DFT results

Q: What does DFT (PBE) give for monoclinic Ni2RuPdGe2Si2 (space group Pm)?
A: The unit-cell parameter a is 6.223 angstrom, the b-axis length is 3.169 angstrom, the c-axis lattice parameter is 11.33 angstrom, the crystal density is 7.822 g/cm^3, the average distance from each atom to its closest neighbor is 2.379 angstrom and the β (conventional cell) is 90.00 degrees.

Q: What does PET-OMat-S (machine-learned potential) give for tetragonal Ga2TlP3 (space group I-4m2)?
A: The min. optical phonon freq. at Γ (imag. as negative) is 50.09 cm-1.

Q: What does PET-OMat-S (machine-learned potential) give for monoclinic Al3Ga3N4P2 (space group Cm)?
A: The cell volume per atom is 13.8 Å³ per atom.

Task: estimate the DFT (PBE) result for trigonal Al2LuLaO6 (space group P-3m1) (+2.25% (11-20) biaxial strain, out-of-plane dimension fixed).
Answer: electron band mass 0.37 m₀

Q: What does PET-MAD-S 1.6 (machine-learned potential) give for trigonal Cd6S2Se3Te (space group P3m1)?
A: The modulus of rigidity (Hill average) is 15.49 GPa, the VRH Young's modulus is 42.07 GPa, the elastic stiffness coefficient c11 is 71.55 GPa, the elastic stiffness coefficient c12 is 40.00 GPa, the elastic stiffness coefficient c13 is 35.67 GPa and the elastic stiffness coefficient c33 is 78.25 GPa.

Q: What does r2SCAN+rVV10 give for trigonal PbGeSe3 (space group P3m1) (biaxially strained by +1.5% in the (0001) plane) (remark: doubtful: it relaxed to a cell whose proportions differ from the given one's by over 8%)?
A: The cell volume per atom is 25.2 Å³ per atom.

Task: estimate the B3LYP result for δ-HAlO2 (space group Pmn21).
Answer: calculated energy gap 8.46 eV

Task: estimate the DFT (PBE) result for a 2D form of Mo3WSSe7 (biaxially strained in plane by +2%).
Answer: electron band mass 0.43 m₀

Task: estimate the DFT (PBEsol) result for reidite (zirconium silicate) (space group I41/a).
Answer: direction-averaged hole mass m_h (harmonic mean) 1.471 m₀

Q: What does DFT (PBE) give for C15 Zn2Zr?
A: The electronic DOS g(E_F) is 1.600 states/eV per atom.

Q: What does PBE+D3 give for monoclinic NaKH2O2 (space group Pm)?
A: The electron band mass is 0.48 m₀.

Task: estimate the MEAM (force field) result for AlN (aluminum nitride).
Answer: cell volume per atom 10.4 Å³ per atom
Experiment gives AlN (P63mc) a volume of 10.43 Å³/atom (diffraction).

Task: estimate the DFT (PBE) result for tetragonal InNa3 (space group I4/mmm) (pressure: 2 GPa).
Answer: cell volume per atom 26.9 Å³ per atom

Task: estimate the PBE+U result for hexagonal Mn3K2RbF9 (space group P63/mmc).
Answer: cell volume per atom 16.3 Å³ per atom

Q: What does DFT (PBE) give for tetragonal Cu3Pt2Co3 (space group P4mm) (biaxially strained by -3% in the (001) plane)?
A: The density of states within about 0.2 eV of the Fermi energy is 0.857 states/eV per atom, the degree of spin polarisation around E_F is -51.13 % and the largest on-site spin moment is 1.730 μ_B.

Q: What does DFT (PBE) give for trigonal Co8MoNbTa2 (space group P3m1) (biaxially strained by +2.4% in the (0001) plane)?
A: The cell volume per atom is 12.9 Å³ per atom.

Q: What does SevenNet-0 (machine-learned potential) give for Ag2HgSiTe4 (space group I-42m)?
A: The cell volume per atom is 32.5 Å³ per atom.

Q: What does HSEsol give for orthorhombic GeSiO4 (space group Cmmm)?
A: The calculated minimum direct energy gap is 5.050 eV.

Q: What does Stillinger-Weber (force field) give for cubic Hg3CdSe4 (space group P-43m) (-1.5% (001) biaxial strain, out-of-plane dimension fixed)?
A: The elastic strain energy is 4.660 meV atom⁻¹ and the mean in-plane stress (negative in compression) is -1.823 GPa.

Q: What does GW (G0W0@PBE) give for tetragonal Al2GaYN4 (space group P-42m) (in the unit cell of ScGaAl2N4)?
A: The calculated energy gap is 3.32 eV.

Q: What does DFT (PBEsol) give for a sheet of GeBi2S2Te2 (+1% biaxial strain in its plane) (remark: doubtful)?
A: The vacuum work function is 5.37 eV.

Task: estimate the SevenNet-0 (machine-learned potential) result for ScInSi2O7 (space group C2).
Answer: min. optical phonon freq. at Γ (imag. as negative) 119.5 cm-1

Q: What does EAM (force field) give for orthorhombic PdCoFe (space group Pmm2)?
A: The compression modulus is 170 GPa.

Task: estimate the DFT (PBEsol) result for YSc6N7 (space group R-3m).
Answer: density of states within about 0.4 eV of the Fermi energy 0.043 states/eV per atom